Simulation summary

PET-OMat-S (machine-learned potential) gives Al3Rh in Pm-3m, No. 221 (uniaxially strained by +1% along [111]) a frequency of the lowest Γ-point optical mode (negative values denote imaginary frequencies) of 109.6 cm⁻¹.

DFT (PBEsol) predicts that As2O5 in Fdd2 (+2.4% biaxial strain in the (100) plane, other dimensions held) has an effective mass of electrons of 0.46 m_e.

MACE-MPA-0 (machine-learned potential) gives VTa2C3 in Immm, No. 71 a cell volume per atom of 10.6 Å³/atom.

PBE+D3(BJ) predicts that Mg3H4O5 in P-3m1, No. 164 (uniaxially strained by +0.8% along [1-100]) has a hole effective mass m_h* harmonically averaged over directions of 1.242 m_e, an energy difference ΔE with respect to the unstrained lattice of 0.199 meV atom⁻¹ and an applied uniaxial stress (σ > 0 for tension) of 1.341 GPa.

rev-vdW-DF2 gives Ga2PCl in P3m1, No. 156 a D(E) averaged from about 0.4 eV below to about 0.4 eV above E_F of 0.158 states/eV per atom.

PET-OMat-S+D3(BJ) (machine-learned potential) predicts that KNaNiF4 in I4mm has a cell volume per atom of 14.1 Å³/atom.

DFT (r2SCAN) gives Mn2BaGe2O8 in P-1, No. 2 a largest local magnetic moment (spin contribution) of 3.700 Bohr magnetons.

DFT (PBE) gives CdZnTe2 in R3m, No. 160 (+2.25% biaxial (0001) strain at constant perpendicular cell length) a calculated direct gap E_g,dir of 0.550 eV.

PET-OMat-S (machine-learned potential) gives Al2LaGe2 in P-3m1, No. 164 a ΔE_f of -0.49 eV atom⁻¹.

SCAN gives full-Heusler Fe2MnSi a magnetic moment per atom of 0.75 μB per atom. Experimentally, it has a saturation moment per atom of 0.4625 μB (2 K, spontaneous magnetization).

PET-OMat-S (machine-learned potential) predicts that Hg5S4Se in I-4m2, No. 119 has a cell volume per atom of 27.7 Å³/atom.

DFT (PBE) gives Zr2TiHfO8 in I-42m, No. 121 (uniaxially strained by -0.75% along [001]) an effective mass of electrons of 2.91 m_e.

DFT (PBEsol) gives GeSb2Te4 in R-3m, No. 166 (uniaxially strained by -0.75% along [1-100]) a D(E) averaged from about 0.2 eV below to about 0.2 eV above E_F of 0.327 states/eV per atom, an energy difference ΔE with respect to the unstrained lattice of 0.202 meV atom⁻¹ and an applied uniaxial stress (σ > 0 for tension) of -0.291 GPa.

optB88-vdW gives Mo3TaS5Te3 in Pm, No. 6 (under biaxial strain of -3.6% in the (001) plane) a D(E) averaged from about 0.4 eV below to about 0.4 eV above E_F of 0.282 states/eV per atom.

DFT (PBE) predicts that Co in Fm-3m, No. 225 (remark: doubtful) has a Voigt-Reuss-Hill Poisson ratio ν_VRH of 0.293 and a longitudinal wave speed c_L in a polycrystal of 6.207 km s⁻¹. Experimentally, it has a Poisson's ratio of 0.337 (β (fcc), 298 K). Experimentally, Co (P63/mmc) has a longitudinal speed of sound of 5.88 km/s (293 K).

PET-OMat-S (machine-learned potential) predicts that CoMnC2O6 in R-3, No. 148 (under biaxial strain of -2.25% in the (0001) plane) has a cell volume per atom of 10.0 Å³/atom.

optB88-vdW gives Pb3SnS4 in P4/mmm (+1.6% biaxial strain in the (110) plane) a cell volume per atom of 27.2 Å³/atom.

DFT (LDA) gives PtCo5Si3 in Amm2 (on the lattice of PtPd5Si3) a D(E) averaged from about 0.2 eV below to about 0.2 eV above E_F of 1.387 states/eV per atom, a spin polarization ratio near the Fermi energy of -72.19 % and a largest local magnetic moment (spin contribution) of 1.175 Bohr magnetons.

BLYP predicts that SnRuSr2O6 in I4/m, No. 87 (remark: not the ground state) has a D(E) averaged from about 0.2 eV below to about 0.2 eV above E_F of 0.432 states/eV per atom, a spin polarization ratio near the Fermi energy of -99.61 % and a largest local magnetic moment (spin contribution) of 1.356 Bohr magnetons.

DFT (PBEsol) predicts that MoTiS5 in Pmn21, No. 31 (at 4 gigapascals) has a cell volume per atom of 19.6 Å³/atom.

vdW-DF-cx gives Ta4WTiC6 in C2/m (-2.4% biaxial strain in the (100) plane) a cell volume per atom of 10.5 Å³/atom.

DFT (r2SCAN) gives Si2GeSn in Pm, No. 6 (under biaxial strain of +3% in the (010) plane) a cell volume per atom of 25.3 Å³/atom.

DFT (PBEsol) predicts that Al2GaIn2P5 in Cm, No. 8 has a calculated bandgap of 1.46 eV.

SevenNet-l3i5+D3(BJ) (machine-learned potential) predicts that rock-salt ZnO (uniaxially strained by +2% along [110]) has an energy difference ΔE with respect to the unstrained lattice of 2.152 meV atom⁻¹ and an applied uniaxial stress (σ > 0 for tension) of 3.414 GPa.

DFT (PBEsol) gives 15R-SiC in R3m (remark: without LO-TO splitting) a maximum zone-center phonon frequency (no LO-TO splitting) of 923 cm⁻¹. In experiments on it, the highest zone-centre phonon is 965 cm⁻¹ (15R, Raman).

rev-vdW-DF2 gives CrS2 in Fd-3m (started as Fd-3m) a ΔE_f of -0.66 eV atom⁻¹.

PET-OMat-S+D3(BJ) (machine-learned potential) gives Ge3Si3N8 in C2 (+2.4% uniaxial strain along [001]) a cell volume per atom of 10.6 Å³/atom.

MACE-MPA-0 (machine-learned potential) gives MoReO6 in P4/nmm, No. 129 (under biaxial strain of -4.5% in the (001) plane) a cell volume per atom of 14.1 Å³/atom.

SevenNet-l3i5 (machine-learned potential) predicts that Sc6AlN7 in C2/m has a ΔE_f of -1.80 eV atom⁻¹.

HSE06@PBE predicts that alpha-Ga2O3 in R-3c (+0.5% biaxial strain in the (0001) plane) has a calculated direct gap E_g,dir of 4.035 eV. Experiment gives unstrained Ga2O3 (corundum, R-3c) a smallest direct gap of 5.32 eV.

SevenNet-0 (machine-learned potential) gives PbSnBa6O2 in Fm-3m, No. 225 a ΔE_f of -1.45 eV atom⁻¹.

DFT (PBE) predicts that Hf4CoCu in C2/m (+0.75% uniaxial strain along [010]) has a cell parameter a of 11.22 Å, a unit-cell parameter b of 3.204 Å, a cell parameter along the c axis of 6.380 Å, a mass density of 12.64 g/cm3, a ⟨d_NN⟩ of 2.783 Å and a shortest Cu–neighbor distance in the first coordination shell of 2.812 Å.